Simulation summary

We ran LDA on Sc2TaNbO8 in Pnc2 (remark: doubtful: it includes the strain energy of another functional's geometry) and found that its enthalpy of formation is -3.54 eV/atom.
When Pb3Si3CGe5 in P3m1 is calculated with PET-OMat-S (machine-learned potential), the enthalpy of formation is 0.43 eV/atom.
We ran PBE on Lu2ScAlO6 in P4/mmm (remark: doubtful: it includes the strain energy of another functional's geometry) and found that its enthalpy of formation is -2.91 eV/atom.
When Cs2SBr3I3 in R3m is calculated with SevenNet-l3i5 (machine-learned potential), the enthalpy of formation is -0.85 eV/atom.
When Ca2AsCl in P3m1 is calculated with PET-MAD-S 1.6 (machine-learned potential), the enthalpy of formation is -1.90 eV/atom.
When ScTaInC in P6_3mc is calculated with PBEsol, the enthalpy of formation is -0.63 eV/atom.
We ran PET-OMat-S (machine-learned potential) on PbAl7 in P4/mmm and found that its enthalpy of formation is 0.16 eV/atom.
When RhPt2Pd2Au3 in P2/m is calculated with PBE, the enthalpy of formation is 0.02 eV/atom.
We ran rSCAN on Ta6VSiC4 in P-6m2 (remark: doubtful: it includes the strain energy of another functional's geometry) and found that its enthalpy of formation is -0.55 eV/atom.
We ran PET-MAD-S 1.6 (machine-learned potential) on PdAu2Ag2Sb in P-4m2 and found that its enthalpy of formation is 0.15 eV/atom.
When NbFeCo3Cu3 in P-4m2 is calculated with LDA (remark: doubtful: it includes the strain energy of another functional's geometry), the enthalpy of formation is 0.05 eV/atom.
In the lab, FeCo2Ge (Fm-3m) shows a formation enthalpy of -46.39 kJ/mol (powder, 298 K, high-temperature direct synthesis calorimetry). When Heusler FeCo2Ge in Fm-3m is calculated with MACE-MPA-0 (machine-learned potential), the enthalpy of formation is -0.16 eV/atom.
We ran PBEsol on InLiO in P4/mmm and found that its enthalpy of formation is -1.18 eV/atom.
When Y2GaSn2As in Amm2 is calculated with LDA (remark: doubtful: it includes the strain energy of another functional's geometry), the enthalpy of formation is -0.67 eV/atom.
When In2Se3 (phase not stated) is measured, the formation enthalpy is -326.4 kJ/mol (298.15 K). When 3R β-In2Se3 is calculated with PBE+D3(BJ), the enthalpy of formation is -0.50 eV/atom.
When Cs2La2Sb2O in Imm2 is calculated with PBE+D3(BJ) (remark: doubtful: it includes the strain energy of another functional's geometry), the enthalpy of formation is -1.02 eV/atom.
When TlRbH2 in P4/mmm is calculated with PET-OMat-S (machine-learned potential), the enthalpy of formation is 0.20 eV/atom.
We ran PBE on Bi2TiWO8 in C2 and found that its enthalpy of formation is -2.02 eV/atom.
When Sb2Ga2N3As in Cm is calculated with PBEsol (remark: doubtful: it includes the strain energy of another functional's geometry), the enthalpy of formation is 0.12 eV/atom.
When Ca2AlTaO6 in P4/mmm is calculated with MACE-MPA-0 (machine-learned potential), the enthalpy of formation is -3.15 eV/atom.
When MoSiC2 in P3m1 is calculated with TPSS (remark: doubtful: it includes the strain energy of another functional's geometry), the enthalpy of formation is 0.13 eV/atom.
When AgInTcCl6 in R3 is calculated with rVV10, the enthalpy of formation is -0.87 eV/atom.
When SrHg2Si2 in I4/mmm is calculated with r2SCAN+D4 (remark: doubtful: it includes the strain energy of another functional's geometry), the enthalpy of formation is -0.20 eV/atom.
We ran SevenNet-0 (machine-learned potential) on PbSrZr2O6 in P4mm and found that its enthalpy of formation is -2.84 eV/atom.
When PtNi3Si4 in Pm is calculated with PET-OMat-S (machine-learned potential), the enthalpy of formation is -0.52 eV/atom.
When Sc3C2Cl in P-3m1 is calculated with rSCAN (remark: doubtful: it includes the strain energy of another functional's geometry), the enthalpy of formation is -1.24 eV/atom.
We ran r²SCAN on Sc4Al3N7 in R-3m (ordered R-3m structure with 29% unlike-atom pairs) and found that its enthalpy of formation is -1.82 eV/atom.
When Pb2Zn5S6Se in R3m is calculated with PBE, the enthalpy of formation is -0.61 eV/atom.
When CsKHfF6 in P3m1 is calculated with WC, the enthalpy of formation is -3.69 eV/atom.
We ran PBEsol on TaNbMo2P4 in P3m1 and found that its enthalpy of formation is -0.87 eV/atom.
When Ti2Ta3C3Sn2 in P3m1 is calculated with PBEsol, the enthalpy of formation is 0.47 eV/atom.
When Ga5BN4Sb2 in P3m1 is calculated with PBEsol, the enthalpy of formation is -0.21 eV/atom.